Lattice constant c: calculated and measured

### K2HgSnTe4 (I-42m)
| source | value | notes |
|---|---|---|
| PBEsol | 7.265 Å | calculated |
| r2SCAN | 7.424 Å | calculated |
| expt. | 7.358 Å | tetragonal, single crystal |

### LaNi5In (P63/mmc)
| source | value | notes |
|---|---|---|
| PBE | 19.93 Å | calculated |
| expt. | 19.969 Å | single crystal, single-crystal X-ray diffraction |

### NaSnP (P63mc)
| source | value | notes |
|---|---|---|
| PBEsol | 11.64 Å | calculated |
| r²SCAN+D3(BJ) | 11.42 Å | calculated |
| PBE | 11.75 Å | calculated |
| LDA | 11.38 Å | calculated |
| r2SCAN | 11.62 Å | calculated |
| expt. | 11.68 Å | 298 K, powder XRD |

### NaAuF6 (R-3)
| source | value | notes |
|---|---|---|
| r2SCAN | 6.771 Å | calculated |
| expt. | 15.042 Å | powder XRD |

### 1T-TaS2 (P-3m1)
| source | value | notes |
|---|---|---|
| r²SCAN+D3(BJ) | 5.922 Å | calculated |
| r²SCAN+rVV10 | 5.948 Å | calculated |
| rVV10 | 5.941 Å | calculated |
| PBE+D3(BJ) | 5.783 Å | calculated |
| rev-vdW-DF2 | 5.894 Å | calculated |
| expt. | 5.9 Å | 1T, 298 K, powder X-ray diffraction |
| expt. | 5.897 Å | 1T, subcell of a superstructure |

### Ta2Se (P4/nmm)
| source | value | notes |
|---|---|---|
| r2SCAN | 10.29 Å | calculated |
| PBE | 10.61 Å | calculated |
| PBEsol | 9.852 Å | calculated |
| r²SCAN+rVV10 | 9.982 Å | calculated |
| PBE+D3(BJ) | 9.645 Å | calculated |
| expt. | 9.832 Å | - |

### Li5Ga4 (P-3m1)
| source | value | notes |
|---|---|---|
| r2SCAN | 8.23 Å | calculated |
| expt. | 8.257 Å | trigonal, X-ray diffraction |

### VTe2 (P-3m1)
| source | value | notes |
|---|---|---|
| r²SCAN+rVV10 | 6.526 Å | calculated |
| PBE | 7.329 Å | calculated |
| rVV10 | 6.542 Å | calculated |
| expt. | 6.405 Å | CdI2 type |

### Nd3Co13B2 (P6/mmm)
| source | value | notes |
|---|---|---|
| PBE | 10.74 Å | calculated |
| expt. | 10.877 Å | 295 K |
| expt. | 10.784 Å | X-ray diffraction |

### ScSiTe3 (R-3)
| source | value | notes |
|---|---|---|
| HSE06+D3 | 21.91 Å | calculated |
| expt. | 21.292 Å | hexagonal |

### hexagonal GdH3 (P-3c1)
| source | value | notes |
|---|---|---|
| PBEsol | 6.571 Å | calculated |
| expt. | 6.717 Å | diffraction |

### LiAg (I41/amd)
| source | value | notes |
|---|---|---|
| PBE | 6.049 Å | calculated |
| PBEsol | 8.102 Å | calculated |
| expt. | 8.283 Å | powder diffraction |